{"formula": "PrNi2Bi2", "sg": "P4/nmm", "xc": "r2SCAN", "cell volume per atom [Å3/atom]": 22}
{"formula": "CsCl-type CdLu", "xc": "r2SCAN", "cell volume per atom [Å3/atom]": 24}
{"formula": "SbSe", "sg": "P-3m1", "xc": "r2SCAN+rVV10", "cell volume per atom [Å3/atom]": 28}
{"formula": "CNTi2", "sg": "R-3m", "xc": "PBEsol", "cell volume per atom [Å3/atom]": 10}
{"formula": "Ba3IrO5", "sg": "P4/mmm", "xc": "r2SCAN", "cell volume per atom [Å3/atom]": 17}
{"formula": "Au4In2Na", "sg": "I4/mmm", "xc": "r2SCAN", "cell volume per atom [Å3/atom]": 20}
{"formula": "Mg2MnIr5B2", "sg": "P4/mbm", "xc": "r2SCAN", "cell volume per atom [Å3/atom]": 13}
{"formula": "NbMo4Si3", "sg": "I4/mcm", "xc": "r2SCAN", "cell volume per atom [Å3/atom]": 15}
{"formula": "Cs16Hg7BeI8Br24", "sg": "Cm", "xc": "HSEsol", "cell volume per atom [Å3/atom]": 42}
{"formula": "alpha-silver gallate", "sg": "R-3m", "observed": "AgGaO2 (Pna21): volume 13.59 Å³/atom (293 K, diffraction)", "xc": "r2SCAN+U", "cell volume per atom [Å3/atom]": 12}
{"formula": "N40Nb32O", "sg": "Cm", "case": "NSP calculation", "xc": "r2SCAN", "cell volume per atom [Å3/atom]": 11}
{"formula": "O32Sc7TcV8", "sg": "C2", "xc": "r2SCAN", "cell volume per atom [Å3/atom]": 10}
{"formula": "α-hafnium metal", "observed": "volume 22.35 Å³/atom (diffraction)", "xc": "r2SCAN", "cell volume per atom [Å3/atom]": 22}
{"formula": "La4Te7Y", "sg": "C2/m", "xc": "r2SCAN+rVV10", "cell volume per atom [Å3/atom]": 35}
{"formula": "RuB2", "sg": "Pmmn", "observed": "volume 8.97 Å³/atom (diffraction)", "xc": "PBEsol", "cell volume per atom [Å3/atom]": 9}
{"formula": "ScMg2Pt", "sg": "Fm-3m", "xc": "r2SCAN", "cell volume per atom [Å3/atom]": 18}